Simulation summary

Compound  Space group  Case  Theory  Remark  Result  experiment
alpha-cristobalite GeO₂  P4₁2₁2, tetragonal  under uniaxial strain of +2.25% in the [100] direction  r2SCAN+D3(BJ)-ATM  without LO-TO splitting  highest zone-center phonon frequency 949 cm⁻¹  unstrained GeO2 (rutile, P42/mnm): highest zone-centre phonon = 870 cm⁻¹ (B2g Raman)
TiSnTe₄  P3m1, trigonal  lattice parameters set to ZrSnTe₄ values  r2SCAN+D3(BJ)  -  lowest optical phonon at the zone centre (negative if imaginary) 13.43 cm⁻¹  -
InGa₂B₂Bi₅  R3m, rhombohedral  -  PET-MAD-S 1.6 (machine-learned potential)  -  volume 28.5 Å³ per atom  -
TaRu₂Pt  I4̄m2, tetragonal  -  DFT (PBEsol)  -  elastic constant C13 211.3 GPa; elastic constant C33 501.9 GPa; elastic constant C44 210.0 GPa; Drude plasma energy (mean over directions) 4.576 eV; Drude plasma energy (in the basal plane) 4.713 eV; Drude plasma energy (along c) 4.288 eV  -
Ti₂AuNi₃Al₂  P4̄m2, tetragonal  -  DFT (LDA)  -  density of states within about 0.2 eV of the Fermi level 0.778 states/eV per atom  -
MgZnSSe  R3m, rhombohedral  -  DFT (r2SCAN)  -  volume 22.7 Å³ per atom  -
W₂Ge₃  I4/mmm, tetragonal  -  DFT (r2SCAN)  -  density of states within about 0.2 eV of the Fermi level 0.459 states/eV per atom; Drude plasma energy (mean over directions) 4.919 eV; Drude plasma energy (in the basal plane) 4.919 eV; Drude plasma energy (along c) 4.918 eV; resistivity times mean free path, ρλ (mean over directions) 13.07 10⁻¹⁶ Ω m²; resistivity times mean free path, ρλ (in the basal plane) 12.10 10⁻¹⁶ Ω m²  -
BiIn₂SbTe₆  Cm, monoclinic  +6.75% shear deformation between [100] and [010]  rVV10  without LO-TO splitting  highest zone-center phonon frequency 148 cm⁻¹  -
SrPtZn  P6̄m2, hexagonal  -  DFT (PBEsol)  -  density of states within about 0.2 eV of the Fermi level 0.383 states/eV per atom; shear modulus (Hill average) 24.25 GPa; Young's modulus (Hill average) 64.80 GPa; elastic constant C11 124.4 GPa; elastic constant C12 84.00 GPa; elastic constant C13 40.99 GPa  -
Be2Si2N3Sb  C2  -  DFT (PBEsol)  -  transverse speed of sound in a polycrystal 3.888 km/s; elastic Debye temperature 537.7 K  -
TlInSeCl₆  I4̄, tetragonal  under uniaxial strain of -0.8% in the [001] direction  HLE17  -  calculated band gap 2.26 eV  -
MgSn3O4  Cmcm  -  DFT (r2SCAN)  doubtful: it includes the strain energy of another functional's geometry  formation energy -1.47 eV per atom  -
NaAsS2  C2/c  -  AM05  doubtful  mean electronic relative permittivity 7.480; long-wavelength refractive index (mean over directions) 2.735  -
ZnHg4Se2Te3  I-4m2  -  Stillinger-Weber (force field)  -  volume 30.3 Å³ per atom  -
Li₂AgAl  F4̄3m, cubic  -  DFT (PBEsol)  -  electron-phonon coupling constant λ 0.345; electrons' mean free path at 300 K 14.01 nm  -
ScCuSSe  P3m1, trigonal  -  DFT (PBEsol)  -  hole mass (harmonic mean over directions) 0.364 m_e; shear modulus (Hill average) 31.12 GPa; Young's modulus (Hill average) 83.44 GPa; elastic constant C11 138.5 GPa; elastic constant C12 65.21 GPa  -
Mg2Pt5Cu  I4/mmm  -  rMS-RPBEl  doubtful: it includes the strain energy of another functional's geometry  formation energy -0.57 eV per atom  -
AgAl  Amm2, orthorhombic  -  hybrid DFT (HSE06)  -  volume 18.1 Å³ per atom  AgAl (R-3m): volume = 17.18 Å³/atom (diffraction)
Au₃Cu₅  Cmmm, orthorhombic  at a pressure of 9 GPa  EAM (force field)  -  lowest optical phonon at the zone centre (negative if imaginary) 58.21 cm⁻¹  -
MgLaAlPb₂  P3m1, trigonal  -  DFT (PBEsol)  -  lowest optical phonon at the zone centre (negative if imaginary) 52.58 cm⁻¹  -
NaBaAgSnS4  I-4  -  DFT (r2SCAN)  -  mean electronic relative permittivity 5.074; long-wavelength refractive index (mean over directions) 2.252  -
Ga₂Al₂N₃P  P3m1, trigonal  under biaxial strain of +1.6% in the (0001) plane  PET-OMat-S (machine-learned potential)  without LO-TO splitting  highest zone-center phonon frequency 704 cm⁻¹  -
W₁₀AgAu  C2/m, monoclinic  -  DFT (r2SCAN)  without LO-TO splitting  highest zone-center phonon frequency 219 cm⁻¹  -
orthorhombic SrCuO₂  -  -  optPBE-vdW  doubtful: a missing or small moment may come from starting with too little spin, or none  density of states within about 0.2 eV of the Fermi level 0.183 states/eV per atom  -
Cs2RuBr6  Fm-3m  -  DFT (PBEsol)  without LO-TO splitting  highest zone-center phonon frequency 240 cm⁻¹  -
ScTiP2  P4/mmm  -  hybrid DFT (HSE06)  -  bulk modulus 125 GPa  -
TiMo₃N₄  P6̄m2, hexagonal  -  r2SCAN-L  -  formation energy -0.81 eV per atom  -
KCdSb  P6₃/mmc, hexagonal  -  DFT (r2SCAN)  -  volume 34.6 Å³ per atom  -
Ca₂CdO₃  P3̄m1, trigonal  -  DFT (PBEsol)  without LO-TO splitting  highest zone-center phonon frequency 490 cm⁻¹  -
Cd₅S₂Se₂Te  R3m, rhombohedral  -  hybrid DFT (HSE06)  -  volume 22.8 Å³ per atom  -
AgAlS₂  P4̄m2, tetragonal  -  MACE-MPA-0+D3(BJ) (machine-learned potential)  -  lowest optical phonon at the zone centre (negative if imaginary) 57.53 cm⁻¹  -
RbCl2  I4/mmm  -  DFT (PBEsol)  -  volume 34.1 Å³ per atom  -